SrPdMnGe2 (I-4m2) / MACE-MPA-0 (machine-learned potential) / elastic constant C44: 42.84 GPa / Hill-averaged Poisson ratio: 0.285 / longitudinal wave speed c_L in a polycrystal: 4.248 km/s / polycrystalline shear wave velocity: 2.330 km/s / Debye characteristic temperature from elastic data: 284.5 K
Fe2Co7 (P-62m) / PET-OMat-S (machine-learned potential) / elastic constant C44: 27.13 GPa / Hill-averaged Poisson ratio: 0.308 / longitudinal wave speed c_L in a polycrystal: 4.853 km/s / polycrystalline shear wave velocity: 2.558 km/s / Debye characteristic temperature from elastic data: 382.4 K
MnFePtNi5 (P4/mmm) / PET-OMat-S (machine-learned potential) / elastic constant C44: 130.5 GPa / Hill-averaged Poisson ratio: 0.164 / longitudinal wave speed c_L in a polycrystal: 4.660 km/s / polycrystalline shear wave velocity: 2.954 km/s / Debye characteristic temperature from elastic data: 424.6 K
V2CrRu9 (P4/mmm) / MACE-MPA-0 (machine-learned potential) / elastic constant C44: 158.8 GPa / Hill-averaged Poisson ratio: 0.299 / longitudinal wave speed c_L in a polycrystal: 6.306 km/s / polycrystalline shear wave velocity: 3.379 km/s / Debye characteristic temperature from elastic data: 469.1 K
Sr2OsBiO6 (R-3), keeping the Ba2OsBiO6 lattice / PBEsol / elastic constant C44: 40.94 GPa / highest spin moment of any atom: 1.991 μ_B / Hill-averaged Poisson ratio: 0.320 / longitudinal wave speed c_L in a polycrystal: 4.640 km/s / polycrystalline shear wave velocity: 2.385 km/s / Debye characteristic temperature from elastic data: 321.2 K
body-centered cubic potassium / r2SCAN / elastic constant C44: 2.68 GPa / Hill-averaged Poisson ratio: 0.333; vs expt.: C44 1.88 GPa (single crystal), Poisson's ratio 0.35 (bcc, 298 K, annealed)
LiYbCd (P-6m2) / MACE-MPA-0 (machine-learned potential) / elastic constant C44: 13.75 GPa / Hill-averaged Poisson ratio: 0.265 / longitudinal wave speed c_L in a polycrystal: 2.519 km/s / polycrystalline shear wave velocity: 1.424 km/s / Debye characteristic temperature from elastic data: 160.1 K
PtRuCu2Al6 (P3m1) / MACE-MPA-0 (machine-learned potential) / elastic constant C44: 64.38 GPa / Hill-averaged Poisson ratio: 0.277 / longitudinal wave speed c_L in a polycrystal: 5.936 km/s / polycrystalline shear wave velocity: 3.297 km/s / Debye characteristic temperature from elastic data: 438.9 K
MgV2O4 (Fd-3m), on the lattice of MgCo2O4 / PBEsol / elastic constant C44: 45.10 GPa / highest spin moment of any atom: 1.373 μ_B / Hill-averaged Poisson ratio: 0.454; vs expt.: MgV2O4 (Fd-3m): ordered moment 0.47 μB (for V, the component along c, at a low temperature, by neutron diffraction, on a single crystal)
Ga3Al3P4Sb2 (P3m1) / PBEsol+SOC / elastic constant C44: 33.69 GPa / Hill-averaged Poisson ratio: 0.270 / Vickers hardness (empirical model): 5.653 GPa / longitudinal wave speed c_L in a polycrystal: 5.475 km/s / polycrystalline shear wave velocity: 3.076 km/s / Debye characteristic temperature from elastic data: 358.3 K
Fe3Pt4Cu (P4/mmm) / EAM (force field) / elastic constant C44: 86.44 GPa / Hill-averaged Poisson ratio: 0.376 / longitudinal wave speed c_L in a polycrystal: 4.165 km/s / polycrystalline shear wave velocity: 1.855 km/s / Debye characteristic temperature from elastic data: 266.1 K
ZrCd3 (Pm-3m) / PBEsol / elastic constant C44: 58.35 GPa / Hill-averaged Poisson ratio: 0.323 / longitudinal wave speed c_L in a polycrystal: 4.000 km/s / polycrystalline shear wave velocity: 2.044 km/s / Debye characteristic temperature from elastic data: 249.0 K
CaZrWO6 (P312) / r2SCAN / elastic constant C44: 45.55 GPa / Hill-averaged Poisson ratio: 0.292 / longitudinal wave speed c_L in a polycrystal: 5.683 km/s / polycrystalline shear wave velocity: 3.080 km/s / Debye characteristic temperature from elastic data: 429.2 K
Nb7Ru (I4/mmm) / PET-OMat-S (machine-learned potential) / elastic constant C44: 26.97 GPa / Hill-averaged Poisson ratio: 0.404 / longitudinal wave speed c_L in a polycrystal: 5.220 km/s / polycrystalline shear wave velocity: 2.098 km/s / Debye characteristic temperature from elastic data: 271.7 K
MgMn3SSe3 (P3m1) / PET-OMat-S (machine-learned potential) / elastic constant C44: 13.43 GPa / Hill-averaged Poisson ratio: 0.362 / longitudinal wave speed c_L in a polycrystal: 4.353 km/s / polycrystalline shear wave velocity: 2.022 km/s / Debye characteristic temperature from elastic data: 230.8 K
PtZr3S6Se2 (R-3m) / PBEsol / elastic constant C44: 18.23 GPa / Hill-averaged Poisson ratio: 0.265 / longitudinal wave speed c_L in a polycrystal: 3.743 km/s / polycrystalline shear wave velocity: 2.116 km/s / Debye characteristic temperature from elastic data: 249.2 K